First-principles data

[r2SCAN] K2Ba2SCl4 (I4/mmm): V/N = 31.8 Å³ per atom
[r2SCAN+U] MnTcO3 (Pnma): V/N = 10.8 Å³ per atom
[r2SCAN+rVV10] AlBSF4 (P-1): V/N = 14.5 Å³ per atom
[r2SCAN] Ti7CrC8 (Fm-3m): V/N = 10.0 Å³ per atom
[r2SCAN+rVV10] YAlAs2 (Amm2): V/N = 23.8 Å³ per atom
[r2SCAN] Ta2MnIr3GaGe2 (P3m1): V/N = 17.6 Å³ per atom
[r2SCAN] Ti2NiGe2 (P21/m): V/N = 14.7 Å³ per atom
[r2SCAN] Ti2TaN2 (P4/nmm): V/N = 11.4 Å³ per atom
[r2SCAN] Sr2Al5 (Cmcm), no spin: V/N = 25.6 Å³ per atom
[r2SCAN] Sc2Ag3Ge3 (Pmmn): V/N = 18.2 Å³ per atom
[r2SCAN] NaLiCuOF2 (P-1): V/N = 10.2 Å³ per atom
[r2SCAN] ZnWN2 (P63/mmc): V/N = 9.8 Å³ per atom
[r2SCAN+rVV10] AgCo2InTe6 (Cm): V/N = 25.5 Å³ per atom
[r2SCAN+rVV10] NbSe (Pmc21): V/N = 19.7 Å³ per atom
[r2SCAN] Ba3Sb2P4 (P-1): V/N = 32.5 Å³ per atom
[r2SCAN+rVV10] Cu2Hg2SiSe5 (Cc): V/N = 23.4 Å³ per atom
[r2SCAN] MoFe3Au3ZnSn (P4mm): V/N = 16.3 Å³ per atom
[r2SCAN] KAg4Fe3F14 (R-3m): V/N = 14.4 Å³ per atom
[r2SCAN] Nb2Fe (P4/mmm): V/N = 15.9 Å³ per atom
[r2SCAN] MgCu2Ag (P3): V/N = 15.0 Å³ per atom
[r2SCAN+rVV10] PtInS4 (P-3): V/N = 22.8 Å³ per atom
[r2SCAN] NbSn (P63/mmc): V/N = 23.1 Å³ per atom
[r2SCAN+U] NiFeHfO5 (P-1): V/N = 10.8 Å³ per atom
[r2SCAN] SrGa4O7 (C2/c): V/N = 14.2 Å³ per atom; vs experiment: volume = 14.11 Å³/atom (diffraction)